Task: estimate the r²SCAN result for SrScAg₂Ga₂ (space group P3̄m1, No. 164) (+0.75% strain applied along the [0001] axis).
Answer: atomic volume 22.3 Å³/atom

Q: What does GGA-PBEsol give for Ga6AlN3P4 (space group R3m)?
A: The atomic volume is 16.2 Å³/atom.

Q: What does r²SCAN give for In4Al3N2As5 (space group R3m)?
A: The atomic volume is 22.1 Å³/atom.

Task: estimate the PET-OMat-S (machine-learned potential) result for Cs₂CrClBr₅ (space group I4mm, No. 107) (under biaxial strain of -1.2% in the (001) plane).
Answer: atomic volume 35.5 Å³/atom

Experiment gives VPt (P4/mmm) a volume of 14.08 Å³/atom (diffraction).
Q: What does MACE-MPA-0 (machine-learned potential) give for VPt (space group P4/mmm, No. 123)?
A: The atomic volume is 14.3 Å³/atom.

Task: estimate the GGA-PBEsol result for Zr₂Te (space group Cmcm, No. 63).
Answer: atomic volume 21.5 Å³/atom

Q: What does r²SCAN+D3(BJ) give for CS₂ (space group Pa3̄, No. 205)?
A: The atomic volume is 26.3 Å³/atom.

Q: What does MACE-MPA-0 (machine-learned potential) give for TaMoRuCo₄Rh (space group Amm2, No. 38) (+3% strain applied along the [100] axis)?
A: The atomic volume is 13.0 Å³/atom.